When SrBaIrO4 [I4mm] is calculated with DFT-PBEsol (remark: doubtful), the magnetic moment per atom is 0.04 μ_B/atom. When the (0001) alpha-cobalt surface (14.1 Å thick layer) is calculated with DFT-PBE, the magnetic moment per atom is 1.61 μ_B/atom. We ran DFT-PBE on the (010) surface of CrSb2 [Pnnm] (13.8 Å film) (remark: not the ground state) and found that its magnetic moment per atom is 1.02 μ_B/atom. We ran DFT-PBEsol on the (10-10) surface of TiCrSb2 [P-3m1] (3.5 Å film) (remark: doubtful) and found that its magnetic moment per atom is 0.59 μ_B/atom. When a two-dimensional crystal of VCrBr6 is calculated with DFT-PBE (remark: doubtful), the magnetic moment per atom is 0.62 μ_B/atom. When a two-dimensional crystal of NiP2SnSe6 [C2, monoclinic] (layer count 1) is calculated with DFT-PBEsol, the magnetic moment per atom is 0.20 μ_B/atom. As measured, CrTe1.6 (alloy, C2/m) has a saturation moment per atom of 0.9231 μB (saturation magnetization). When monoclinic Cr5Te8 [C2/m, monoclinic] is calculated with hybrid DFT (HSE06), the magnetic moment per atom is 1.13 μ_B/atom. We ran DFT-PBEsol on the (11-20) MnAsO3 surface [R3m, rhombohedral] (8.2 Å thick layer) and found that its magnetic moment per atom is 0.80 μ_B/atom. We ran DFT (LDA) on the (11-20) CdNiO2 surface [P3m1, trigonal] (6.5 Å thick layer) and found that its magnetic moment per atom is 0.48 μ_B/atom. We ran DFT-PBEsol on the (1 1 1) GdPt3 surface [Pm-3m, cubic] (7.1 Å thick layer) and found that its magnetic moment per atom is 1.78 μ_B/atom. When the (110) surface of CoAgAl2 [P4/mmm] (6.0 Å film) is calculated with DFT-PBEsol, the magnetic moment per atom is 0.09 μ_B/atom. In experiments on NaCrSe2 (R-3m), the saturation moment per atom is 0.75 μB (single crystal, in a saturating field, 2 K, SQUID magnetometry). We ran HSEsol on NaCrSe2 [R-3m] and found that its magnetic moment per atom is 0.75 μ_B/atom. When the (1 1 1) L12 TiCo3 surface (4.1 Å thick layer) is calculated with DFT (r2SCAN) (remark: doubtful), the magnetic moment per atom is 0.77 μ_B/atom. When the (1 0 0) tetragonal molybdenum dioxide surface (6.9 Å thick layer) is calculated with DFT-PBEsol, the magnetic moment per atom is 0.08 μ_B/atom. We ran DFT (r2SCAN) on the (0 0 1) ordered MnSi0.5Ge0.5 surface [P21, monoclinic] (13.8 Å thick layer) and found that its magnetic moment per atom is 1.23 μ_B/atom. We ran DFT-PBEsol on the (0 0 1) iron surface [Fm-3m, cubic] (13.6 Å thick layer) (remark: doubtful) and found that its magnetic moment per atom is 1.20 μ_B/atom. When a (010) film of Fe3Co (about 8 Å thick ({110} on the underlying cubic axes), with Pd for the outermost Co) is calculated with DFT-PBE, the magnetic moment per atom is 2.23 μ_B/atom. When InCo [Pm-3m, cubic] is calculated with DFT-PBEsol, the magnetic moment per atom is 0.15 μ_B/atom. We ran DFT (LDA) on a slab model of the (010) surface of CoFe (film thickness ~12 Å, {110}-oriented with respect to the parent cubic axes, W in place of the outermost Fe) and found that its magnetic moment per atom is 1.31 μ_B/atom. We ran LDA+U on the (1 0 0) VNbO4 surface [I-4m2, tetragonal] (7.7 Å thick layer) and found that its magnetic moment per atom is 0.33 μ_B/atom. We ran DFT (r2SCAN) on the (100) surface of CaMnBi2 [P4/nmm] (6.8 Å film) (remark: not the ground state) and found that its magnetic moment per atom is 0.79 μ_B/atom. When the (1 0 0) D022 vanadium trialuminide surface (7.5 Å thick layer) is calculated with DFT (LDA), the magnetic moment per atom is 0.06 μ_B/atom. We ran DFT (r2SCAN) on the (11-20) EuZn2PAs surface [P3m1, trigonal] (4.1 Å thick layer) and found that its magnetic moment per atom is 1.40 μ_B/atom. When a slab model of the (11-20) surface of NiCu (film thickness ~7 Å, {110}-oriented with respect to the parent cubic axes, Ag in place of the outermost Cu) is calculated with DFT (r2SCAN), the magnetic moment per atom is 0.24 μ_B/atom.